At the HSE12s level, Co2CrGaO6 (space group R3) shows a calculated band gap of 3.84 eV.
At the r2SCAN+D3(BJ) level, Bi4Sc4Se8TeS3 (space group Pm) shows a calculated band gap of 1.16 eV.
According to B3PW91, RbZn4P3 (space group R-3m, rhombohedral) has a calculated band gap of 1.58 eV.
According to DFT (r2SCAN), Hf3Fe2Ni (space group I4/mmm) (I4/mmm order with 56% unlike pairs) has a calculated band gap of 0.00 eV.
According to HSEsol, Gd3Sn7 (space group Cmmm, orthorhombic) has a calculated band gap of 0.00 eV.
At the GW (G0W0 from r2SCAN) level, Pb2SnS3 (space group Pmmn, orthorhombic) (+1% biaxial strain in the (001) plane, other dimensions held) shows a calculated band gap of 1.25 eV.
At the r2SCAN+D4 level, Sb8Se5STe6 (space group Cm) shows a calculated band gap of 0.47 eV.
At the HISS level, Ta2Ni2Au (space group P4/mbm, tetragonal) shows a calculated band gap of 0.00 eV.
At the hybrid DFT (HSE06) level, InSb (space group Cmcm) (+3% shear strain between [010] and [100]) shows a calculated band gap of 0.00 eV. In the lab, unstrained InSb (ZnS type, F-43m) shows a band gap of 0.17 eV (298 K).
According to DFT (r2SCAN), HfZr3Si2C6 (space group P3m1) has a calculated band gap of 0.89 eV.
At the hybrid DFT (HSE06) level, KTl2TaSe4 (space group I-42m, tetragonal) shows a calculated band gap of 2.74 eV.
At the hybrid DFT (HSE06) level, Pb2SeS (space group P-4m2) (on the lattice of Hg2SeS) shows a calculated band gap of 0.00 eV. Experiment gives unstrained PbS0.5Se0.5 (alloy, Fm-3m) a band gap of 0.33 eV (300 K).
At the r2SCAN0 level, copper indium ditelluride (space group I-42d, tetragonal) (+2% biaxial strain in the (001) plane) shows a calculated band gap of 1.75 eV. Experiment gives unstrained CuInTe2 (I-42d) a band gap of 1.06 eV.
According to DFT (r2SCAN), AuInGeSe4 (space group I-4, tetragonal) (on the lattice of AgInGeSe4) has a calculated band gap of 0.83 eV.
According to hybrid DFT (HSE06), Ni9GeSb2 (space group P4/mmm, tetragonal) has a calculated band gap of 0.00 eV.
At the rMS-RPBEl level, Cs2PdHg2Cl8 (space group C2/m) shows a calculated band gap of 2.11 eV.
According to DD-r2SCANH, Pb2HgS2I2 (space group C2/m) has a calculated band gap of 2.99 eV.
At the optPBE-vdW level, cubic Laves phase UIr2 shows a calculated band gap of 0.00 eV. Experiment gives UIr2 (Fd-3m) a band gap of 0 eV (a metal, no gap).
According to AM05, PdPtSi2 (space group P4mm, tetragonal) has a calculated band gap of 0.00 eV.
At the DFT (PBEsol) level, Ti2Mo2CN (space group Imm2, orthorhombic) (-1.5% biaxial strain in the (100) plane) shows a calculated band gap of 0.00 eV.
At the hybrid DFT (HSE06) level, MnFe2Si (space group Fm-3m) shows a calculated band gap of 0.00 eV.
According to hybrid DFT (HSE06), Co4Pt3Mn2 (space group C2/m) (-2.4% biaxial strain in the (001) plane) has a calculated band gap of 0.00 eV.
According to BEEF-vdW, In2AlGaSe6 (space group P1, triclinic) (+2.25% uniaxial strain along [001]) has a calculated band gap of 1.14 eV.
At the DFT (r2SCAN) level, SnGeO3 (space group Cmcm, orthorhombic) (remark: doubtful) shows a calculated band gap of 0.61 eV.